Measurements on unstrained MgSe (zinc blende, F-43m) find a band gap of 4.05 eV (300 K). At the DFT (r2SCAN) level, zinc-blende MgSe in F-43m, cubic ((001) biaxial strain, ε = +1.5%) shows a calculated E_g (direct) of 3.226 eV.

At the PET-MAD-S 1.6 (machine-learned potential) level, tetragonal calcium aluminum sulfide CaAl2S4 in I422, tetragonal shows a ΔE_f of -1.63 eV atom⁻¹.

According to SevenNet-0 (machine-learned potential), tetragonal ordered W0.4Mo0.6 in I4/mmm, tetragonal has a ΔE_f of -0.02 eV atom⁻¹.

At the DFT-LDA level, rhombohedral CuInGe2O6 in R3, rhombohedral (remark: doubtful: it includes the strain energy of another functional's geometry) shows a ΔE_f of -1.60 eV atom⁻¹.

At the DFT (PBEsol) level, tetragonal copper cadmium iodide Cu2CdI4 in I-42m, tetragonal shows an average electron effective mass of 0.20 m_e.

According to PET-OMat-S (machine-learned potential), tetragonal intermetallic Mo5W in P4/mmm, tetragonal has a volume of 15.9 Å^3/atom.

According to DFT (PBEsol), Na2N3I in P4/mbm has an average electronic part of the relative permittivity of 3.297, a mean long-wavelength refractive index of 1.816 and a double refraction (n_e − n_o) of -0.212.

At the DFT (r2SCAN) level, CaVNiAs2 in I-4m2 shows an incompressibility of 71 GPa.

According to TM, TaCrSiC3 in P3m1 has a ΔE_f of 0.16 eV atom⁻¹.

At the DFT (PBEsol) level, Li4Ba2Ca2Sb3As in Cm (remark: doubtful: it relaxed to a cell whose proportions differ from the given one's by over 8%) shows an ε_s of 24.0.

In experiments on InN (F-43m), the highest zone-centre phonon is 457 cm⁻¹ (film, Raman scattering). According to AM05, cubic indium nitride InN in F-43m, cubic (at 2.5 GPa) (remark: without LO-TO splitting) has a maximum zone-center phonon frequency (no LO-TO splitting) of 462 1/cm.

Measurements on Ga2O3 (C2/m) find a volume of 10.44 Å³/atom (273 K, diffraction). According to PET-OMat-S (machine-learned potential), rhombohedral gallium oxide Ga2O3 in R-3, rhombohedral has a volume of 10.6 Å^3/atom.

According to rVV10, monoclinic SnFBr in C2/m, monoclinic (at 4 GPa) has a volume of 20.5 Å^3/atom.

At the SevenNet-l3i5 (machine-learned potential) level, rhombohedral lutetium lanthanum carbide LuLaC2 in R-3m, rhombohedral shows an incompressibility of 132 GPa.

According to PET-MAD-S 1.6+D3(BJ) (machine-learned potential), orthorhombic FrLiZnTeSe in C2221, orthorhombic has a ΔE_f of -1.12 eV atom⁻¹.

According to rVV10, trigonal BiSCl in P3m1, trigonal has a lowest ω_opt(Γ) (< 0 if imaginary) of 98.92 1/cm.